DFT results

When antifluorite K2O is calculated with HSE06@PBE, the computed VBM–CBM gap is 3.30 eV.

When cubic Na16TbNi12 in #217 is calculated with PBE, the enthalpy of formation is 0.25 eV atom⁻¹.

We ran PBEsol on orthorhombic TaCr2MoN4 in #25 and found that its crystallographic density Dx is 9.931 g cm⁻³, its average nearest-neighbor distance is 2.091 Å, its lattice parameter a is 2.785 Å, its b is 5.457 Å, its c is 4.807 Å and its average distance from the Ta site to its 6 nearest neighbors is 2.141 Å.

We ran PBE on rhombohedral AlSc3O6 in #146 and found that its enthalpy of formation is -3.34 eV atom⁻¹.

We ran PBEsol on orthorhombic SiO2 in #20 ((100) plane strained biaxially by -1.5%) and found that its average electron effective mass is 0.54 m₀. In the lab, SiO2 (amorphous) shows an electron mass of 0.5 m_e (film, tunnelling effective mass, thermally grown thin oxide, Fowler-Nordheim tunnelling).

When orthorhombic ordered Hf0.25Zr0.25Ti0.5N in #47 ((010) plane strained biaxially by +1.6%) is calculated with MACE-MPA-0 (machine-learned potential), the E_strain is 9.307 meV atom⁻¹ and the average in-plane stress (σxx + σyy)/2 (tensile > 0) is 8.237 GPa.

We ran PBE on monoclinic ordered Ge0.5Si0.5O2 in #5 (-1.2% [100] uniaxial strain) and found that its lattice parameter a is 8.901 Å, its b is 5.112 Å, its c is 8.526 Å, its crystallographic density Dx is 2.820 g cm⁻³, its average nearest-neighbor distance is 1.683 Å and its distance from oxygen to the closest atom in its first coordination shell is 1.624 Å.

When hexagonal MoReS4 in #187 is calculated with PBE+D3(BJ), the lattice parameter a is 3.142 Å, the c is 11.94 Å, the crystallographic density Dx is 6.676 g cm⁻³, the average nearest-neighbor distance is 2.398 Å, the distance from rhenium to the closest atom in its first coordination shell is 2.397 Å and the longest Re bond length in the first coordination shell is 2.397 Å.

When orthorhombic V2O5 in #65 is calculated with PBE, the D(E) averaged from about 0.2 eV below to about 0.2 eV above EF is 0.186 states/eV per atom.

We ran LDA on rhodochrosite (MnCO3) in R-3c (+4.5% shear strain between [0001] and [11-20]) (remark: not the ground state) and found that its net spin moment is 1.00 μ_B/atom.

We ran PBE+U on orthorhombic BaNdFe2O5 in #51 and found that its mean atomic volume is 14.0 A^3/atom. When BaNdFe2O5 (P4/mmm) is measured, the volume is 13.31 Å³/atom (diffraction).

When L10 FePt in #123 ((001) plane strained biaxially by +0.5%) is calculated with LDA, the lattice parameter a is 2.673 Å, the c is 3.672 Å, the crystallographic density Dx is 15.88 g cm⁻³, the average nearest-neighbor distance is 2.635 Å, the distance from iron to the closest atom in its first coordination shell is 2.635 Å and the longest Fe bond length in the first coordination shell is 2.673 Å. In the lab, unstrained FePt (P4/mmm) shows a = 2.722, c = 3.7 Å (diffraction). In the lab, unstrained FePt (tetraferroplatinum, tetragonal, P4/mmm) shows a density of 15.16 g/cm³.

We ran mBJ on orthorhombic ordered Sn0.5Ge0.25Si0.25O2 in #47 and found that its computed Eg^dir is 2.894 eV.

We ran r²SCAN on a sheet of GeBiSbTe4 (uniaxial Δa/a0 = +0.75%, with a the shortest lattice vector) (remark: doubtful) and found that its ionisation energy is 5.26 eV.

When cubic NbTi in #221 is calculated with LDA, the mean atomic volume is 16.4 A^3/atom.

We ran SevenNet-0 (machine-learned potential) on cubic Ge3P4 in #227 and found that its enthalpy of formation is 0.06 eV atom⁻¹.